Calculated properties

ReSTe (F-43m)
functional: PET-OMat-S (machine-learned potential)
formation energy: -0.4 eV atom⁻¹

beta-zirconium chloronitride, neutral Zr interstitial, pure-element reservoirs, 24-atom supercell
functional: PBE+D3(BJ)
ΔEf: 2.4 eV

rock salt magnesium sulphide (Fm-3m), (001) slab, 12.9 Å slab
functional: AM05
EA: 2.7 eV

Nb3Zr2Si2N3 (Cm)
functional: MACE-MPA-0 (machine-learned potential)
incompressibility: 170 GPa

yttrium monoaluminate (R-3c), (11-20) slab, 8.0 Å slab
functional: PBEsol
IP: 6.5 eV

InSc2N3 (P-3m1)
functional: PBE
average volume per atom: 12 A^3/atom

ordered Ba2Zr0.5Ti0.5SnO6 (I4/mmm)
functional: SevenNet-l3i5 (machine-learned potential)
formation energy: -2.7 eV atom⁻¹

ordered CrSe0.5Te0.5 (P4mm)
functional: PBEsol
remark: doubtful: it includes the strain energy of another functional's geometry
formation energy: 0.0 eV atom⁻¹

ordered Sb2S1.5Se1.5 (Pm), freestanding sheet, 2-layer
functional: HSE06+D3(BJ)
EA: 4.0 eV

thortveitite-type cadmium diarsenate, (110) slab, 5.5 Å slab
functional: PBEsol
remark: doubtful: the cell's symmetry or starting geometry may have kept it from a lower structure
IP: 7.5 eV

SnSi7 (P3m1), P substituting for Si (site 1 of 7), 1 in 28
functional: rSCAN
remark: doubtful: it includes the strain energy of another functional's geometry
substitution energy: 0.3 eV

SnGeSiN4 (Cc), Nb substituting for Sn, 1 in 4
functional: PBE
remark: doubtful: it includes the strain energy of another functional's geometry
substitution energy: -1.8 eV

TaNSe (P2_1/c)
functional: PBEsol
shortest interatomic distance: 2.033 angstrom

Si4CGe3 (Cm), neutral Cu interstitial, pure-element reservoirs, 32-atom supercell
functional: LDA
remark: doubtful: it relaxed to a cell whose proportions differ from the given one's by over 8%
ΔEf: 0.3 eV

cubic diamond (carbon)
functional: PBE
theoretical energy gap: 4.1 eV
measured: band gap 5.47 eV (diamond)

gallium(III) antimonide, (110) surface slab, thickness ~9 Å, As replacing the outermost Sb atoms
functional: PBEsol+D3
EA: 4.0 eV